First-principles data

According to DFT (LDA), the (11-20) surface of CrZnTe2 (R-3m) (3.9 Å film) (remark: not the ground state) has a work function of 4.7 eV.
At the DFT (LDA) level, an atomically thin sheet of 3R-TaS2 (1 ML) shows a work function of 6.2 eV. Experimentally, TaS2 (P63/mmc) has a work function of 5.6 eV.
According to PBE+D3(BJ), an atomically thin sheet of TaSnSe4 (P2/m) (1 ML) has a work function of 5.3 eV.
At the DFT (LDA) level, RuAsP(100) (Pmn2_1) (5.8 Å thick film) shows a work function of 4.9 eV.
At the DFT (LDA) level, a (001) slab of SnBi (approximately 10 Å thick, with Ga on the outermost Sn sites) shows a work function of 4.5 eV.
According to DFT-HSE06, a (0001) slab of Sb (approximately 15 Å thick, with As on the outermost Sb sites) (remark: doubtful: this k-mesh is coarse for a metal) has a work function of 5.1 eV.
At the DFT (LDA) level, B2 LiAg(110) (6.7 Å thick film) shows a work function of 3.9 eV.
At the DFT (LDA) level, a (001) slab of TaC (thickness ≈ 9 Å) shows a work function of 3.9 eV.
At the LAK level, γ-P3N5(100) (6.5 Å thick film) shows a work function of 6.8 eV.
According to optB88-vdW, Ti3NbN4(100) (I4/mmm) (8.6 Å thick film) has a work function of 3.2 eV.
At the DFT-PBE level, MgHg2(001) (C2/m) (6.8 Å thick film) shows a work function of 2.8 eV.
At the DFT-PBE level, NiAuSn8(010) (C222) (17.5 Å thick film) shows a work function of 4.0 eV.
At the DFT (LDA) level, the (10-10) surface of WN (P63mc) (10.1 Å film) shows a work function of 5.2 eV. In experiments on WN (phase not stated), the work function is 5 eV.
According to DFT-PBEsol, TiNbO4(100) (I-4m2) (7.8 Å thick film) has a work function of 3.9 eV.
According to rev-vdW-DF2, a sheet of 3R-NbS2 (R3m) (4 layers) has a work function of 6.3 eV.
According to DFT-PBE, ReRu(10-10) (P-3m1) (7.1 Å thick film) has a work function of 4.7 eV.
At the DFT (LDA) level, anti-CdI2-type Ti2O(10-10) (P-3m1) (10.3 Å thick film) shows a work function of 3.4 eV.
At the DFT-PBEsol level, NbAsP(100) (C2/m) (8.0 Å thick film) shows a work function of 4.8 eV.
According to r²SCAN+D4, ZnAg3(0001) (P6_3/mmc) (11.6 Å thick film) has a work function of 4.7 eV.
According to DFT-PBEsol, the (010) surface of CoFe (P21/m) (5.9 Å film) has a work function of 5.0 eV.
According to DFT-PBEsol, GdYN2(110) (P4/mmm) (9.8 Å thick film) has a work function of 2.9 eV.
At the DFT-PBEsol level, the (0001) surface of 4H-Ag (P63/mmc) (16.9 Å film) (remark: doubtful: the k-mesh, or the interpolation on it, may be too coarse) shows a work function of 4.4 eV. When Ag (Fm-3m) is measured, the work function is 4.7 eV (mean of literature values).
At the DFT-r2SCAN level, Fe2CoNi(110) (P4/mmm) (4.0 Å thick film) (remark: doubtful: the cells may differ in a second way, such as a distortion that only some of them made, so their differences needn't come from the stated change) shows a work function of 4.8 eV.
At the DFT-PBE level, Ti2NbN3(001) (I4/mmm) (19.4 Å thick film) shows a work function of 3.2 eV.
At the DFT (LDA) level, an antimony-on-tellurium substitution (Sb_Te) (site 4 of 4) in a sheet of Ga3Te2Se (25% Sb substitution) (remark: doubtful) shows a work function of 5.1 eV.
According to DFT-r2SCAN, TaMoN(100) (P4/nmm) (7.7 Å thick film) has a work function of 3.9 eV.
At the DFT-PBEsol level, ordered W0.5Mo0.5Ni2(100) (C2/m) (11.4 Å thick film) shows a work function of 5.2 eV.
At the DFT-PBE level, an atomically thin sheet of NbO2 (P6_3/mmc) (1 ML) shows a work function of 7.5 eV.
According to DFT-r2SCAN, SrRu2As2(100) (I4/mmm) (6.2 Å thick film) has a work function of 4.0 eV.
According to DFT (LDA), rutile VO2(100) (P4_2/mnm) (6.9 Å thick film) has a work function of 6.0 eV. Measurements on VO2 (P21/c) find a work function of 4.81 eV.
According to r²SCAN+D3(BJ), an atomically thin sheet of TaWMo2S8 (Cm) (1 ML) has a work function of 5.9 eV.
At the DFT (LDA) level, Co2PdNi2(110) (I4mm) (5.3 Å thick film) shows a work function of 5.2 eV.